Simulation summary

Ga2AlAs2Sb (I-4m2), +1% biaxial strain in the (001) plane by DFT-PBE => unit-cell edge length a 4.227 Å, c-axis length 17.46 Å, D_calc 4.662 g/cm^3, average distance from each atom to its closest neighbor 2.545 Å, smallest first-neighbour distance of aluminum 2.516 Å, d_max from Al to its first coordination shell 2.516 Å
HfTa₃Si₄ (#6) by DFT-PBE => D_calc 10.90 g/cm^3, average distance from each atom to its closest neighbor 2.531 Å, unit-cell edge length a 5.055 Å, b 3.827 Å, c-axis length 6.563 Å, ∠(a, c) of the conventional cell 90.55 degrees
PdCo (#164) by DFT-PBE (remark: not the ground state) => largest on-site spin moment 1.870 μB [lab value: PdCo (alloy, Fm-3m): ordered moment = 2 μB (for Co, neutron diffuse scattering)]
CoNiB (#46), (001) in-plane biaxial strain of +1.6% by PET-OMat-S (machine-learned potential) => volume 8.8 Å³/atom
pyrite-type PtSb2 (Pa-3) by DFT-PBE => electronic density of states near the Fermi level (within about 0.4 eV) 0.205 states/eV per atom, Voigt–Reuss–Hill shear modulus 54.80 GPa, E_Hill 140.1 GPa, elastic stiffness constant C11 207.2 GPa, elastic stiffness constant C12 54.43 GPa, elastic stiffness constant C44 43.75 GPa [lab value: C11 = 260 GPa (pyrite, single crystal, 298 K, ultrasonic pulse-echo), C12 = 68 GPa (pyrite, single crystal, 298 K, ultrasonic pulse-echo), C44 = 59 GPa (pyrite, single crystal, 298 K, ultrasonic pulse-echo)]
α-Ga₂O₃ by DFT-PBEsol => calculated VBM–CBM gap 2.71 eV [lab value: band gap = 5.1 eV (α, corundum)]
Cs₂ZrBr₃I₃ (#160) by TPSS => volume 45.5 Å³/atom
Ag₅Sb₂Ni₃O₁₀ (#2) by PBE+U => magnetic moment 0.10 μB per atom